Simulation summary

We ran DFT (PBEsol) on AuIrMnPt in Pmmm, No. 47 (remark: not the ground state) and found that its volume is 14.7 Å³/atom.

We ran GFN1-xTB (tight binding) on alpha-Ti in P6_3/mmc, No. 194 and found that its volume is 18.2 Å³/atom. In the lab, it shows a volume of 17.64 Å³/atom (diffraction).

We ran SCAN on rock-salt MgSe in Fm-3m (+3% biaxial strain in the (110) plane) and found that its volume is 21.2 Å³/atom.

When Nb2Si2Ta in P4/mbm, No. 127 is calculated with PET-MAD-S 1.6 (machine-learned potential), the volume is 15.8 Å³/atom.

When As5Nb6P in P-62m, No. 189 is calculated with MS0, the volume is 17.0 Å³/atom.

We ran DFT (PBEsol) on Cd4HgSe5 in I-4m2, No. 119 and found that its volume is 28.3 Å³/atom.

When ScGa5N6 in Cm is calculated with TM (remark: doubtful: the cell isn't fully relaxed), the volume is 11.9 Å³/atom.

We ran DFT (PBEsol) on Ca2CuS3 in Immm and found that its volume is 20.2 Å³/atom.

We ran DFT (r2SCAN) on CuGaMg4 in I422, No. 97 and found that its volume is 18.9 Å³/atom.

We ran hybrid DFT (HSE06) on CdPb4STe4 in R-3m, No. 166 (at 4 GPa) and found that its volume is 29.3 Å³/atom.

We ran AM05 on Cd2Hg2S3Se in Pmm2, No. 25 and found that its volume is 26.3 Å³/atom.

We ran DFT (r2SCAN) on TiVZr2 in F-43m, No. 216 (remark: doubtful) and found that its volume is 20.1 Å³/atom.

When AsCuTe in P-3m1, No. 164 is calculated with HISS+SOC, the volume is 24.9 Å³/atom.

When CsK2AsO4 in I-42m (at 5 GPa) is calculated with MACE-MPA-0 (machine-learned potential), the volume is 18.8 Å³/atom.

When cubic CsCdCl3 in Pm-3m is calculated with DFT-LDA, the volume is 27.0 Å³/atom. In the lab, it shows a volume of 28.12 Å³/atom (diffraction).

When GaInLi2O4 in I-4, No. 82 (at 12 GPa) is calculated with hybrid DFT (HSE06), the volume is 10.6 Å³/atom.